Calculated properties

[HSE06] potassium lanthanum sulfide (space group R-3m): calculated band gap = 3.53 eV; vs lab value: KLaS2 (R-3m): band gap = 3.82 eV (doped, band edge in photoluminescence excitation)
[r2SCAN] HfZrTi2Ta4Ge4 (space group Amm2): lattice constant a = 5.416 Å, lattice constant b = 5.416 Å, lattice constant c = 14.55 Å, density = 10.74 g/cm³, mean distance to the nearest neighbour = 2.712 Å, shortest distance from Ge to its first shell of neighbours = 2.694 Å
[PBEsol] CdSnGeZnSe4 (space group Pm): lowest optical phonon at the zone centre (negative if imaginary) = 42.59 cm⁻¹
[HSE06] MnInSn (space group Pmmm): volume = 24.5 Å³/atom
[r2SCAN] rock-salt SrO (space group Fm-3m): volume = 17.2 Å³/atom; vs lab value: volume = 17.01 Å³/atom (diffraction)
[r2SCAN+D3(BJ)] YLuO3 (space group Pnma): lowest optical phonon at the zone centre (negative if imaginary) = -60.16 cm⁻¹, mean electronic relative permittivity = 4.143, long-wavelength refractive index (mean over directions) = 2.035
[r2SCAN+D3(BJ)+SOC] HfZr2Rh6Ga3 (space group Immm), at 7.5 GPa: density of states within about 0.4 eV of the Fermi level = 0.276 states/eV per atom
[HSE06] LaAgMgCd4 (space group P4/mmm): bulk modulus = 47 GPa
[SG4] Rb2AuF (space group R-3m): energy of formation = -1.22 eV/atom
[PET-OMAD-S (machine-learned potential)] InGa4P3As2 (space group R3m) (remark: without LO-TO splitting): top optical phonon = 368 cm-1
[PET-OMAD-S (machine-learned potential)] V3WRu2 (space group P4/mmm): shear modulus (Hill average) = 95.02 GPa, Young's modulus (Hill average) = 252.7 GPa, elastic constant C11 = 365.4 GPa, elastic constant C12 = 197.7 GPa, elastic constant C13 = 178.1 GPa, elastic constant C33 = 386.6 GPa
[PBEsol] alpha-ThSi2-type strontium disilicide: calculated band gap = 0.00 eV; vs lab value: SrSi2 (P4332): band gap = 0.04 eV (polycrystal, electrical transport)
[r2SCAN] Mg4PtPdGe2 (space group P-6m2): energy of formation = -0.52 eV/atom
[AM05] cubic cuprous nitride: volume = 13.4 Å³/atom; vs lab value: volume = 13.87 Å³/atom (diffraction)
[r2SCAN] CsAgO2 (space group C2/c) (remark: without LO-TO splitting): top optical phonon = 592 cm-1
[optPBE-vdW] elemental potassium (space group Im-3m), +1% equibiaxial strain in (001): volume = 71.5 Å³/atom; vs lab value: unstrained K (Im-3m): volume = 72.23 Å³/atom (78 K, diffraction)